First-principles data

Ni4Pd3Ge4Si (Fmm2), cobalt on the palladium site (site 1 of 2), on 1 of 6 sublattice sites; r2SCAN meta-GGA; substitutional energy: 1.27 eV
Pb2Pd (101) (I4/mcm), 6.8 Å thick film; DFT (PBE); surface formation energy: 0.51 J/m2
Li4GeSiS6 (Cm), neutral Li vacancy (site 1 of 2), 36-atom cell; DFT (PBE); mean radial shift ⟨Δr⟩ of the defect's first neighbours (negative if inward): -0.056 Å; maximum host-atom displacement Δr_max: 0.169 Å
Ge; MACE-MPA-0 (machine-learned potential); mean atomic volume: 23.4 Å³ per atom; vs lab value: volume = 22.64 Å³/atom (298 K, diffraction)
ferroelectric NbLiO3 (11-20) (R3c), 7.7 Å thick film; DFT (PBE); CBM depth below vacuum: 4.38 eV; vs lab value: NbLiO3 (R3c): electron affinity = 1.5 eV
Al2CO (R3m), (11-20) surface, 6.5 Å film; SevenNet-l3i5 (machine-learned potential); surface formation energy: 1.35 J/m2
In3PAs2 (P3m1); DFT (PBEsol); unit-cell edge length a: 4.248 Å; cell length c: 10.41 Å; mass per unit volume: 5.360 g cm⁻³; avg. NN distance rNN: 2.586 Å; shortest interatomic distance: 2.546 Å
Sb2STe2 (R3m); PBE+D3(BJ); second-order elastic constant C13: 27.80 GPa; second-order elastic constant C33: 50.10 GPa; second-order elastic constant C44: 35.95 GPa
Ga2AlIn3N6 (P31m); DFT (PBE); conduction-band effective mass: 0.08 m0
InGaSeTe (Cm); PBE+D3(BJ); mean interlayer distance: 8.533 Å
Cd3Mg2SeTe4 (010) (Cm), 4.6 Å thick film; SevenNet-l3i5 (machine-learned potential); surface formation energy: 0.20 J/m2
CrTiC2 (11-20) (R-3m), 4.4 Å thick film; DFT (PBE) (remark: doubtful); E_vac − EF: 4.01 eV
AlGaPSb (P3m1), mercury on the aluminum site, doped with 25% mercury; r2SCAN+D3(BJ); calculated E_LUMO − E_HOMO: 0.000 eV
B20 NiSi (P213), (001) surface, 4.5 Å film; DFT (PBEsol); electronic density of states near the Fermi level (within about 0.2 eV): 0.328 states/eV per atom
SnCd6Sb (P4/mmm), lead on the cadmium site (next to 8 Cd and 2 Sb), doped with 4.17% lead; r2SCAN meta-GGA; electronic density of states near the Fermi level (within about 0.4 eV): 0.322 states/eV per atom
bcc Fe (Im-3m), (001) surface, 14.2 Å film; WC (remark: doubtful: it includes the strain energy of another functional's geometry); surface formation energy: 2.99 J/m2; vs lab value: Fe (Im-3m): mean surface energy = 1.95 J/m² (in ultra high vacuum or helium)
ZnCa2N2 (I4/mmm); HSE06@PBE; calculated max. energy gap near EF: 1.824 eV; calculated E_LUMO − E_HOMO: 1.824 eV; vs lab value: band gap = 1.6 eV (crystalline ZnCa2N2, powder)
low cristobalite (SiO2), antimony on the silicon site, on 1 of 8 sublattice sites; DFT (PBE); calculated max. energy gap near EF: 3.253 eV; calculated E_LUMO − E_HOMO: 0.634 eV; vs lab value: undoped SiO2 (phase not stated): band gap = 9.0 eV (300 K)
TiMo (Pm-3m); WC; electronic density of states near the Fermi level (within about 0.2 eV): 1.666 states/eV per atom; Fermi velocity averaged over the Fermi surface: 4.378 10⁵ m/s
GaInPSb (Pmc2_1); DFT (PBEsol); heat of formation: -0.17 eV per atom
Ge2Si (11-20) (P3m1), slab thickness 4.0 Å, H-passivated; DFT (PBE); ionisation energy: 4.95 eV
LaFeO3 (R-3c), Cd substituting for La, 25% Cd; DFT (PBEsol); unit-cell edge length a: 5.386 Å; cell length c: 13.08 Å; average of the 9 shortest interatomic distances from the doping site: 2.582 Å; volume change per atom: -2.103 %
NbTaN (P31m), oxygen on the nitrogen site (site 2 of 2), on 1 of 9 sublattice sites; DFT (PBE); unit-cell edge length a: 5.310 Å; cell length c: 4.989 Å; average of the 6 shortest interatomic distances from the doping site: 2.184 Å; volume change per atom: 0.165 %
ordered InAs0.5Sb0.5 (100) (Pmn2_1), 6.8 Å thick film; PBE+D3(BJ); calculated lowest direct band-gap energy E_dir: 0.430 eV; vs lab value: InAs0.5Sb0.5 (alloy, zinc blende, F-43m): band gap = 0.11 eV (film, 5 K, magneto-infrared transmission)